InAl2N3 (Cm, No. 8)
functional: DFT (PBE)
calculated density: 4.749 g/cm³
average nearest-neighbor distance ⟨dNN⟩: 1.943 Å
lattice parameter a: 11.94 Å
unit-cell parameter b: 3.260 Å
c lattice constant: 7.833 Å
cell angle beta (conventional cell): 104.8 °

HfGeSi4N8 (Pm)
functional: DFT (PBE)
calculated density: 4.708 g/cm³
average nearest-neighbor distance ⟨dNN⟩: 1.773 Å
lattice parameter a: 7.952 Å
unit-cell parameter b: 3.032 Å
c lattice constant: 7.987 Å
cell angle beta (conventional cell): 119.4 °

Pt5Rh3 (I4/mmm, No. 139)
functional: DFT (PBEsol)
calculated density: 18.46 g/cm³
average nearest-neighbor distance ⟨dNN⟩: 2.733 Å
lattice parameter a: 5.469 Å
c lattice constant: 7.724 Å
mean bond length at the Rh site for 12-fold coordination: 2.733 Å
mean bond length at the Pt site for 12-fold coordination: 2.733 Å

β-YDS
functional: DFT (PBEsol)
calculated density: 4.030 g/cm³
average nearest-neighbor distance ⟨dNN⟩: 1.746 Å
lattice parameter a: 6.854 Å
unit-cell parameter b: 8.966 Å
c lattice constant: 4.740 Å
cell angle beta (conventional cell): 101.8 °
expt.: density = 4.05 g/cm³ (keiviite, monoclinic, thortveitite group), a = 6.9, b = 8.98, c = 4.72 Å (on the paper's own axes)

Be2SeS (P-4m2, No. 115)
functional: DFT (PBE)
calculated density: 3.369 g/cm³
average nearest-neighbor distance ⟨dNN⟩: 2.158 Å
mean bond length at the Se site for 4-fold coordination: 2.219 Å
mean bond length at the S site for 4-fold coordination: 2.138 Å

Sc2SnGeSb2Te8 (C222, No. 21)
functional: DFT (PBEsol)
calculated density: 6.043 g/cm³
average nearest-neighbor distance ⟨dNN⟩: 2.907 Å
lattice parameter a: 8.452 Å
unit-cell parameter b: 11.87 Å
c lattice constant: 8.470 Å
mean bond length at the Ge site for 6-fold coordination: 2.956 Å

LiCuBi2O6 (R32, No. 155)
functional: DFT (PBE)
calculated density: 7.424 g/cm³
average nearest-neighbor distance ⟨dNN⟩: 1.956 Å
lattice parameter a: 5.508 Å
c lattice constant: 14.93 Å
mean bond length at the Li site for 3-fold coordination: 1.919 Å
mean bond length at the Cu site for 3-fold coordination: 1.896 Å

Zn3CdS4 (P-43m)
functional: DFT (PBEsol)
calculated density: 4.427 g/cm³
average nearest-neighbor distance ⟨dNN⟩: 2.352 Å
lattice parameter a: 5.472 Å
mean bond length at the Cd site for 4-fold coordination: 2.485 Å
mean bond length at the Zn site for 4-fold coordination: 2.333 Å